Calculated properties

YGaN2 [P-3m1] / MN15 / volume: 12 Å³ per atom
S3Zr2 [C2/m], -0.75% uniaxial strain along [100] / DFT-PBEsol / volume: 20 Å³ per atom
As3N5 [C2/c], at 5 GPa / DFT-PBEsol / volume: 15 Å³ per atom
AlCoFe [I4mm] / DFT-PBEsol / volume: 11 Å³ per atom
LaAu2AlO4 [C2/m] / DFT-HSE06 / volume: 15 Å³ per atom
Ca3Hf2Se7 [I4/mmm] / DFT-r2SCAN / volume: 27 Å³ per atom
Cu3FeZr4 [P4/mmm] / DFT-r2SCAN / volume: 17 Å³ per atom
Heusler Co2GeMn, +1.6% biaxial strain in the (001) plane / DFT-r2SCAN / volume: 12 Å³ per atom
CuLi8 [I4/mmm], +2% biaxial strain in the (100) plane / DFT-r2SCAN (remark: doubtful) / volume: 18 Å³ per atom
FeRh6Ta [P4/mmm] / DFT-PBEsol / volume: 14 Å³ per atom
Al3Pu [Pm-3m] / DFT-PBEsol (remark: not the ground state) / volume: 19 Å³ per atom
Bi3O9Ru2Sc [C2/m] / MACE-MPA-0 (machine-learned potential) / volume: 13 Å³ per atom
Al4CN2O [I-42m] / DFT-PBEsol / volume: 11 Å³ per atom
C2H6N10S2 [P-1], at 4.5 GPa / rVV10 / volume: 9 Å³ per atom
Rh3SbZn2 [P-3m1] / PET-MAD-S 1.6 (machine-learned potential) / volume: 14 Å³ per atom
YGaSnSi [P4/mmm] / DFT-HSE06 / volume: 21 Å³ per atom
Cd3Se3Te2Zn2 [Cm], -2.25% uniaxial strain along [100] / PET-OMat-S (machine-learned potential) / volume: 29 Å³ per atom
IrTa2 [I4/mmm], -1% uniaxial strain along [001] / DFT-r2SCAN / volume: 17 Å³ per atom
Ba3P4Pd2 [C2/m] / DFT-PBEsol / volume: 23 Å³ per atom
L12 Rh3Ti / DFT (LDA) / volume: 13 Å³ per atom [measured: volume = 13.96 Å³/atom (diffraction)]
ordered AlAs0.8Sb0.2 [Imm2], +2.4% biaxial strain in the (001) plane / DFT-PBEsol / volume: 25 Å³ per atom
O6Pt3Tc [Cmmm] / MACE-MPA-0 (machine-learned potential) / volume: 12 Å³ per atom
AlAs4B3 [R3m] / DFT-r2SCAN / volume: 16 Å³ per atom
Fe3Sn [P6_3/mmc] / CHGNet 0.3.0 (machine-learned potential) / volume: 14 Å³ per atom [measured: volume = 13.98 Å³/atom (diffraction)]
AgLuMo2O8 [P-3m1] / DFT-HSE06 / volume: 17 Å³ per atom
Au4AgGa [Cmmm] / DFT-r2SCAN / volume: 17 Å³ per atom
ClN3 [Cmc2_1], at 4 GPa / r2SCAN+D3(BJ) / volume: 14 Å³ per atom
Ir4MgSc [F-43m] / DFT (LDA) / volume: 16 Å³ per atom
Al2CaPt [Cmcm] / DFT-PBEsol / volume: 19 Å³ per atom
Cs3FH2 [Fmmm] / DFT-r2SCAN / volume: 30 Å³ per atom
Al6SSe5 [P3m1], at 0.5 GPa / r2SCAN+D4 / volume: 24 Å³ per atom
L12 PtNi3 [Pm-3m], spins ferromagnetic / DFT-PBEsol / volume: 12 Å³ per atom